[AM05] HfPt2O6 (space group P-31m): calculated E_gap = 1.64 eV
[HSE06] Ga4AlP3As2 (space group R3m), -3% biaxial strain in the (10-10) plane: calculated E_gap = 1.65 eV
[TM] In2Sb2S3Te3 (space group R-3m, No. 166), on the lattice of Bi2Sb2S3Te3: calculated E_gap = 0.00 eV
[HSE06] FrRb2Ag3P2 (space group R-3m, No. 166): calculated E_gap = 2.00 eV
[HSE06] Zn2Cd2SSeTe2 (space group Fmm2, No. 42): calculated E_gap = 1.43 eV
[HISS] HfPd (space group P4/nmm, No. 129): calculated E_gap = 0.00 eV
[B1WC] CdIn2GeO6 (space group R-3, No. 148): calculated E_gap = 2.23 eV
[PBEsol] Al5N4P (space group Imm2, No. 44): calculated E_gap = 0.00 eV
[HISS+SOC] ZrPtGe (space group P-62m), on the lattice of ZrNiGe: calculated E_gap = 0.00 eV
[HSE06] Ti2N (space group P-3m1), +3.6% shear strain between [11-20] and [1-100]: calculated E_gap = 0.00 eV
[HSE06] NiPd2In3 (space group P-3m1, No. 164), on the lattice of Pd2PtIn3: calculated E_gap = 0.00 eV
[HSE06] Al2S3 (space group I41md, No. 109): calculated E_gap = 4.26 eV [experimental value: Al2S3 (α, P61): band gap 4.1 eV (300 K)]
[MS0] POFCl2 (space group P21/c, No. 14), at 2 GPa: calculated E_gap = 6.16 eV
[TASK] Sr4PbTe3Se2 (space group Cm, No. 8): calculated E_gap = 2.69 eV
[HSE06] NbHf5C6 (space group P-3m1, No. 164): calculated E_gap = 0.00 eV
[PBE0+SOC] CdIn2S4 (space group I-42m), +1.5% shear strain between [001] and [100]: calculated E_gap = 3.00 eV [experimental value: unstrained CdIn2S4 (Fd-3m): band gap 2.35 eV (single crystal, room-temperature optical absorption)]
[PBEsol+SOC] CrRh5 (space group Cmmm, No. 65): calculated E_gap = 0.00 eV
[r2SCAN+rVV10] Ni2Cu2Al (space group I4/mmm, No. 139), +2% biaxial strain in the (001) plane: calculated E_gap = 0.00 eV
[GW (G0W0 from r2SCAN)] Sr2CdH6 (space group Fm-3m, No. 225): calculated E_gap = 2.71 eV
[PBEsol+DMFT] Mn6Zn2CN (space group Fm-3m, No. 225): calculated E_gap = 0.00 eV
[HSE06] InGaAsBi (space group I212121, No. 24): calculated E_gap = 0.00 eV
[PBEsol] TiPtAl (space group P63/mmc), +2.4% uniaxial strain along [11-20], other dimensions held: calculated E_gap = 0.00 eV
[HSE12s] W2Mo3N5 (space group P-6m2, No. 187): calculated E_gap = 0.00 eV
[GW (G0W0 from HSE06)] HfSnS4 (space group P3m1, No. 156), -1.5% biaxial strain in the (0001) plane: calculated E_gap = 2.22 eV
[PBEsol] CdZnOS (space group P4/nmm): calculated E_gap = 0.00 eV
[DD-RSH-CAM] Ba2BiTaO6 (space group C2/m): calculated E_gap = 4.25 eV [experimental value: Ba2BiTaO6 (R-3): band gap 3.2 eV (film, 40 nm, optical absorption)]
[TASK] GaIn4As3N2 (space group Imm2, No. 44): calculated E_gap = 0.00 eV
[MGGAC] LiAgSe (space group Cmme, No. 67): calculated E_gap = 2.34 eV
[DD-r2SCANH] InAl2Se3 (space group C2/m, No. 12): calculated E_gap = 2.58 eV
[HSE06] BaMg2O3 (space group Immm, No. 71): calculated E_gap = 4.74 eV
[HSE06+D3] NaAlP2Se3S3 (space group P1, No. 1): calculated E_gap = 3.22 eV
[r2SCAN] ScRhPdCu (space group Pmmm): calculated E_gap = 0.00 eV